Calculated properties

Ta3S4 (space group P63/m), (0001) surface, 5.0 Å film by r2SCAN => theoretical electronic band gap 0.0 eV
RaAgPoF(100) (space group P4/nmm), 7.0 Å thick layer by PBEsol => theoretical electronic band gap 0.6 eV
TaNiPdAu (space group F222) by PBEsol => theoretical electronic band gap 0.0 eV
SrAgAuSnSe4 (space group C2) by rev-vdW-DF2 => theoretical electronic band gap 0.5 eV
Au5Ag4Zn4(110) (space group I4/m), 7.1 Å thick layer by r2SCAN => theoretical electronic band gap 0.0 eV
Pd3ZnIn2(101) (space group P4/mmm), 12.0 Å thick layer by LDA => theoretical electronic band gap 0.0 eV
Tl2MnSnCl6(11-20) (space group R-3), 11.1 Å thick layer by HSE12 (remark: not the ground state) => theoretical electronic band gap 3.9 eV
ScZr4N5 (space group I4/m) by r2SCAN+SOC => theoretical electronic band gap 0.0 eV
Sr2Ni2Pd4Sn (space group C2) by HSE06 => theoretical electronic band gap 0.0 eV
ordered In0.6Al0.4Sb(100) (space group I-4m2), 9.0 Å thick layer by r2SCAN => theoretical electronic band gap 1.0 eV
NiIn3(100) (space group P42/mnm), 13.5 Å thick layer by HSE06 => theoretical electronic band gap 0.0 eV
Cu2HgGeSSe3(010) (space group Cm), 8.0 Å thick layer by PBEsol => theoretical electronic band gap 1.0 eV
ScInAl(11-20) (space group P-6m2), 7.0 Å thick layer by HSE06 => theoretical electronic band gap 0.0 eV
ordered NbMo0.5W2.5 (space group Immm) by r2SCAN => theoretical electronic band gap 0.0 eV
plutonium trichloride (space group P63/m) by LDA+U (remark: doubtful) => theoretical electronic band gap 0.0 eV
PdRhRu12 (space group P2/m) by LDA => theoretical electronic band gap 0.0 eV
SrRuPb2O6 (space group P21/c) by HSE06 => theoretical electronic band gap 0.0 eV
ScRhAs(10-10) (space group P-62m), 11.4 Å thick layer by PBEsol => theoretical electronic band gap 0.0 eV
Nb2Sn3(110) (space group Cmce), 11.2 Å thick layer by rev-vdW-DF2 => theoretical electronic band gap 0.0 eV
Ti3In, (001) film, approximately 10 Å in thickness, {10-10}-oriented with respect to the parent hexagonal axes by LDA => theoretical electronic band gap 0.0 eV
Ba3Pd3Cu, (001) film, about 15 Å thick (on the ordered crystal's own axes) by vdW-DF-cx => theoretical electronic band gap 0.0 eV
Ta8Au (space group I4/mmm) by HISS => theoretical electronic band gap 0.0 eV
Zr3FeN (space group Cmcm), (110) surface, 9.3 Å film by HSE06 => theoretical electronic band gap 0.0 eV
ZrCuSi(001) (space group Pnma), 14.4 Å thick layer by PBEsol => theoretical electronic band gap 0.0 eV
Al2B2PAs3 (space group P1) by TM => theoretical electronic band gap 0.6 eV
scheelite LuNbO4 (space group I41/a) by PBEsol+DMFT => theoretical electronic band gap 5.0 eV
TiPdSi (space group Pnma), (001) surface, 3.7 Å film by r2SCAN => theoretical electronic band gap 0.0 eV
TiNbMoCo (space group Imm2) by HSE06 => theoretical electronic band gap 0.0 eV
CuIn2Sb2 (space group P21/c), (001) surface, 8.4 Å film by rev-vdW-DF2 => theoretical electronic band gap 0.0 eV
VRuCoGa(110) (space group P4mm), 6.3 Å thick layer by PBEsol => theoretical electronic band gap 0.0 eV
Hf2VC3(001) (space group I4/mmm), 13.3 Å thick layer by SCAN+rVV10 => theoretical electronic band gap 0.0 eV
Sb2SSe2 (space group C2/m) by HISS => theoretical electronic band gap 0.5 eV; vs lab value: Sb2SSe2 (alloy, Pnma): band gap 1.25 eV (nanostructure, optical absorption)